When the (001) face of Ni₂Cu₃ (space group Immm) (6.3 Å thick) is calculated with GGA-PBEsol (remark: doubtful), the spin polarisation near the Fermi level is -59.53 %.

We ran PET-OMat-S (machine-learned potential) on Cd substituting for Na in NaCu3TiSe4 (space group P-43m) (1 in 4) and found that its substitution energy is 2.1 eV.

We ran DFT-LDA on BaLaFe₂O₆ (space group Fm3̄m) and found that its formation energy is -2.5 eV/atom.

When the (112̄0) face of WSiC₂ (space group P3m1) (9.3 Å thick) is calculated with GGA-PBE (remark: doubtful: it includes the strain energy of another functional's geometry), the surface energy is 2.0 J/m2.

We ran RPBE on the (110) face of InSb (indium monoantimonide) (9.1 Å thick) (remark: doubtful: it includes the strain energy of another functional's geometry) and found that its surface energy is 0.3 J/m2.

When a V_Ni⁰ center in beta′-TiNi₂Al (32-atom host supercell) is calculated with WC, the density of states within about 0.4 eV of the Fermi level is 0.771 states/eV per atom.

We ran PET-OMat-S (machine-learned potential) on CoNi2RuSi8 (space group P4/mmm) and found that its bulk modulus is 159 GPa.

We ran GGA-PBE on the (110) surface of NbP (space group I41md) (10.6 Å film) and found that its surface energy is 2.2 J/m2.

We ran PW91 on a Ca_La center in rock salt lanthanum monoarsenide (Ca doping level: 12.5%) and found that its density of states within about 0.4 eV of the Fermi level is 0.326 states/eV per atom.

We ran MS2 on a sheet of VCrBr5Cl (remark: doubtful) and found that its ionization potential is 6.5 eV.

When an Al_C center (site 1 of 3) in C₃GeSi₆ (space group Cm) (1 out of 9) is calculated with GGA-PBEsol, the lattice constant a is 5.893 Å, the lattice constant b is 3.405 Å, the lattice constant c is 14.75 Å, the mean distance from the doped site to its 4 nearest neighbours is 2.332 Å and the change in volume per atom is 6.881 %.

When the (100) face of AgO₄I (space group I4̄2m) (5.2 Å thick) is calculated with RPBE, the ionization potential is 6.7 eV.

We ran GGA-PBE on CdAl₂HfO₆ (space group P3̄m1) and found that its static dielectric constant is 15.

We ran PET-OMat-S (machine-learned potential) on the (112̄0) face of Mg₂AsI (space group R3m) (8.9 Å thick) and found that its surface energy is 0.2 J/m2.

We ran r²SCAN on the (010) face of ordered Hf₀.₅Ti₀.₅O₂ (space group P2₁/c) (9.5 Å thick) and found that its electron affinity is 4.6 eV.

We ran GGA-PBE on the (110) face of zinc blende tin monocarbide (H-terminated 8.9 Å slab) and found that its calculated smallest direct gap is 1.989 eV.

When diamond-cubic Ge (space group Fd-3m) is calculated with DFT-LDA, the shear modulus (Hill average) is 55.24 GPa, the Young's modulus (Hill average) is 132.3 GPa, the elastic constant C11 is 128.3 GPa, the elastic constant C12 is 45.35 GPa, the elastic constant C44 is 66.95 GPa and the Poisson's ratio (Hill average) is 0.198. When Ge (Fd-3m) is measured, the shear modulus is 52 GPa (diamond cubic, 300 K, square root of c44(c11-c12)/2 from single-crystal constants), the Young's modulus is 138 GPa, the C11 is 128.8 GPa (300 K), the C12 is 48.3 GPa (single crystal, 300 K), the C44 is 68.3 GPa (diamond, 298 K, ultrasound) and the Poisson's ratio is 0.207 (isotropic average of measured elastic constants).

When a V_Hf⁰ center in ordered Hf₀.₂Ti₀.₈N (space group R3̄m) (40-atom cell, chemical potentials of the pure elements) is calculated with GGA-PBEsol, the formation energy is 2.6 eV.

We ran GGA-PBEsol on the (100) face of TiGeO₄ (space group Cmmm) (6.4 Å thick) and found that its ionization potential is 7.8 eV.

We ran PBE+D3(BJ) on a sheet of PbTl2GeTe2 (space group R3m) (1 layer) and found that its density of states within about 0.2 eV of the Fermi level is 0.062 states/eV per atom.

When an ultrathin sheet of Sn₂Pt₂S₃Se₅ (space group Pm) (2L) is calculated with DFT-LDA (remark: doubtful), the electron affinity is 5.1 eV.

When a V_As⁰ center in AlAs (aluminium arsenide) (space group Cmc2₁) (32-atom supercell at -1% (101̄0) epitaxial strain) is calculated with mBJ, the net spin moment of the cell is 1 μB and the largest spin moment on one atom is 0.054 μB.

We ran GGA-PBE on the (001) face of NbPS (space group Immm) (5.9 Å thick) and found that its work function is 5.2 eV.

We ran rev-vdW-DF2 on rhombohedral chromic chloride and found that its largest spin moment on one atom is 2.842 μB. Experimentally, CrCl3 (R-3) has an ordered moment of 2.86 μB (single crystal, for Cr, 5.5 K, single-crystal neutron diffraction).

We ran DFT-LDA on the (112̄0) face of InGaSbAs (space group P3m1) (6.4 Å thick) and found that its mean distance to the nearest neighbour is 2.537 Å, its distance between the film's outermost nuclei is 5.078 Å and its shortest distance between two atoms is 2.422 Å.

When the (010) face of ordered Sc₀.₆In₀.₄N (space group Immm) (4.5 Å thick) is calculated with PET-MAD-S 1.6 (machine-learned potential), the surface energy is 1.1 J/m2.

When B3AlN4 (space group P3m1) is calculated with GGA-PBEsol, the calculated smallest direct gap is 4.807 eV.

We ran r²SCAN on a P_Se center (site 4 of 4) in Mg₃Zn₄S₃Se₄ (space group Imm2) (P doping level: 12.5%) and found that its calculated widest gap near the Fermi level is 2.342 eV and its calculated gap between filled and empty levels is 0.000 eV.

We ran DFT-LDA on a C_N center (site 3 of 8) in ordered Ge₀.₅Si₂.₅N₄ (space group Pm) (1 out of 16) and found that its net spin moment of the cell is 1 μB and its largest spin moment on one atom is 0.734 μB.

We ran SevenNet-0+D3(BJ) (machine-learned potential) on a S_O center (site 3 of 3) in HfSn₃O₈ (space group C2/m) (1 out of 16) and found that its substitution energy is 4.0 eV.

We ran r2SCAN+D3(BJ) on WMoS₃Se (space group Cm) and found that its calculated band gap is 1.0 eV.

We ran WC on a (101̄0) surface slab of LiAg (ca. 8 Å thick, outermost lithium exchanged for gold) and found that its density of states within about 0.2 eV of the Fermi level is 0.291 states/eV per atom.